PBEsol run on IrSbTe (P213) finished: min. optical phonon freq. at Γ (imag. as negative) = 90.75 cm^-1, Tr(κL)/3 at 300 K = 19.04 W/(m K), average lattice thermal conductivity of the isotopically pure crystal at 300 K = 19.65 W/(m K)
TM run on Zr2Al (I4/mcm) finished: DOS near EF (about ±0.2 eV) = 1.153 states/eV per atom
HLE16 run on H4CrO2Br2 (C2/m) finished: highest spin moment of any atom = 3.965 μ_B
r²SCAN+D4 run on InAl2N3 (P3m1), +2.25% biaxial strain in the (10-10) plane (remark: doubtful) finished: mean electronic dielectric constant ε∞ = 5.284, n∞ (orientational average) = 2.299
vdW-DF-cx run on PtAuIn2 (P-3m1) finished: DOS near EF (about ±0.2 eV) = 0.379 states/eV per atom, mean magnitude of the group velocity on the Fermi surface = 9.760 10⁵ m/s
HSE06+D3 run on PF3 (trifluorophosphine) (Ama2) finished: V/N = 18.3 Å^3/atom
HSE06 run on Sc3GaO (P63/mmc) finished: ΔHf = -1.53 eV/atom
PET-MAD-S 1.6 (machine-learned potential) run on In4As2PSb (I-4), +2% biaxial strain in the (001) plane finished: E(ε) − E(0) = 4.773 meV/atom, average in-plane stress (σxx + σyy)/2 (tensile > 0) = 1.308 GPa
r2SCAN run on AlB2-type scandium diboride finished: V/N = 10.1 Å^3/atom [expt.: volume = 10.08 Å³/atom (diffraction)]
PBEsol run on LaInS3 (Pnma) finished: V/N = 22.8 Å^3/atom
TPSSh run on LaFClI (R3m), (0001) in-plane biaxial strain of +1.5%, no out-of-plane cell relaxation finished: calculated band gap = 4.09 eV
r2SCAN run on MgGeP2O8 (C2/m), [001] axis strained uniaxially by +2% finished: largest Mg–ligand distance in the first coordination shell = 2.259 Å, ⟨ε⊥⟩ = -0.181 %
LDA run on SrCr2C2 (I4/mmm) finished: magnetic moment per atom = 0.00 μB per atom
B3PW91 run on B4PAsSb2 (Pmm2) finished: calculated minimum direct band gap = 1.431 eV
r²SCAN+D3(BJ)-ATM run on CaMg2H6 (P4/mmm), (110) biaxial strain, ε = +0.8% finished: E(ε) − E(0) = 0.514 meV/atom, average in-plane stress (σxx + σyy)/2 (tensile > 0) = 0.880 GPa
PET-OMAD-S (machine-learned potential) run on HfMoB2 (Amm2) finished: bulk modulus B0 = 231 GPa
LDA run on BaCoIrO6 (P312) finished: ΔHf = -1.68 eV/atom
PBEsol run on orthorhombic ZnGeN2 (Pna21), +2% uniaxial strain along [100] finished: ε(0) = 10.8
HSE06 run on YZr2Au (P4mm) finished: min. optical phonon freq. at Γ (imag. as negative) = 86.13 cm^-1
PBEsol run on Sc2Ni2Si (Immm) finished: polycrystalline longitudinal elastic wave velocity vl = 6.129 km s⁻¹, polycrystalline transverse sound velocity = 3.025 km s⁻¹, Debye temperature from elastic constants = 410.0 K
r²SCAN+rVV10 run on CuAgMnSbS4 (I-4) finished: magnetic moment per atom = 0.51 μB per atom
MACE-MPA-0 (machine-learned potential) run on HfPt2Ni (P4/mmm) finished: V/N = 15.3 Å^3/atom
HISS run on TiMoAl (P63/mmc), on the lattice of TiNbAl finished: DOS near EF (about ±0.2 eV) = 0.370 states/eV per atom
PET-MAD-S 1.6 (machine-learned potential) run on Si3As4 (Fd-3m) finished: ΔHf = 0.15 eV/atom
PBEsol run on VPdPt2 (P4/mmm) finished: magnetic moment per atom = 0.30 μB per atom
LDA run on rock-salt ScS (Fm-3m) finished: V/N = 16.5 Å^3/atom [expt.: volume = 17.23 Å³/atom (diffraction)]
rVV10 run on Ca4Cl3FAt4 (I-42m) finished: V/N = 30.2 Å^3/atom
r2SCAN run on MgSn2 (R32), in the unit cell of MgIn2 (remark: doubtful) finished: DOS near EF (about ±0.2 eV) = 0.442 states/eV per atom, ħω_p,c = 6.662 eV, ρλ along the c-axis = 11.02 10⁻¹⁶ Ω m²
r²SCAN+SOC run on LuTi2Al4 (I4/mmm) finished: ΔHf = -0.46 eV/atom
r2SCAN run on InPO4 (indium(III) phosphate) (I-4) (remark: without LO-TO splitting) finished: ω_max(Γ) = 1036 cm^-1
r2SCAN run on Hg4ZnSSe4 (R3m) finished: V/N = 27.4 Å^3/atom
HSE06 run on NbAg4 (I4/m), -3% biaxial strain in the (001) plane finished: min. optical phonon freq. at Γ (imag. as negative) = 118.5 cm^-1